Computed values

With WC, we obtain for 2H-gallium antimonide an atomic volume of 29.2 Å³/atom.

With CHGNet 0.3.0 (machine-learned potential), we obtain for monoclinic aluminum niobate (-1% uniaxial strain along [001]) an atomic volume of 12.2 Å³/atom.

Calculations on GeSiN2O (space group Cm) with DFT-LDA yield an atomic volume of 12.4 Å³/atom.

With DFT (PBE), we obtain for 4H-copper (space group #194) an atomic volume of 12.0 Å³/atom. Experiment gives Cu (Fm-3m) a volume of 11.81 Å³/atom (diffraction).